Formula; Space group; System; Method; Result; measured
triclinic C10H9N3; P-1; -; HSE06+D3; "lattice constant a 7.866 Å; lattice constant b 7.921 Å; lattice constant c 8.284 Å; density 1.291 g/cm³; mean distance to the nearest neighbour 1.150 Å; shortest distance from N to its first shell of neighbours 1.157 Å"; a = 8.008, b = 8.161, c = 8.197 Å (single crystal, 200 K, single-crystal X-ray diffraction, on the paper's own axes)
monoclinic Mn2As2O7; C2/m; ferromagnetic configuration; DFT-r2SCAN; "lattice constant a 6.750 Å; lattice constant b 8.760 Å; lattice constant c 4.835 Å; density 4.426 g/cm³; mean distance to the nearest neighbour 1.770 Å; β of the conventional cell 102.6 °"; Mn2As2O7 (C2/m): a = 6.745, b = 8.756, c = 4.8 Å (295 K, X-ray diffraction, on the paper's own axes)
monoclinic C13H10N4S5; C2; P = 2 GPa; r2SCAN+D3(BJ); "lattice constant a 19.29 Å; lattice constant b 5.485 Å; lattice constant c 6.638 Å; density 1.825 g/cm³; mean distance to the nearest neighbour 1.232 Å; shortest distance from N to its first shell of neighbours 1.020 Å"; -
Sc3InGa2N6; Amm2; -; DFT-r2SCAN; "lattice constant a 4.490 Å; lattice constant b 4.508 Å; lattice constant c 13.15 Å; density 5.903 g/cm³; mean distance to the nearest neighbour 2.131 Å"; -
monoclinic ScGaAl2N4; C2/m; -; DFT-r2SCAN; "lattice constant a 9.914 Å; lattice constant b 2.984 Å; lattice constant c 5.141 Å; density 4.980 g/cm³; mean distance to the nearest neighbour 2.046 Å; β of the conventional cell 99.84 °"; -
hexagonal MoRuCo; P6_3/mmc; -; DFT-r2SCAN; "lattice constant a 4.154 Å; lattice constant c 5.229 Å; density 10.88 g/cm³; mean distance to the nearest neighbour 2.470 Å; shortest distance from Ru to its first shell of neighbours 2.614 Å; longest distance from Ru to its first shell of neighbours 2.731 Å"; -
tetragonal Ti5Co4Al; P4/mmm; -1% biaxial strain parallel to (110); DFT-PBEsol; "lattice constant a 2.875 Å; lattice constant c 15.96 Å; density 6.321 g/cm³; mean distance to the nearest neighbour 2.533 Å; shortest distance from Al to its first shell of neighbours 2.811 Å; longest distance from Al to its first shell of neighbours 2.875 Å"; -
Gd6CoTe2; P-62m; -3% uniaxial strain along [0001]; DFT-PBEsol; "lattice constant a 8.387 Å; lattice constant c 3.755 Å; density 9.131 g/cm³; mean distance to the nearest neighbour 2.970 Å; shortest distance from Co to its first shell of neighbours 2.728 Å; longest distance from Co to its first shell of neighbours 2.728 Å"; -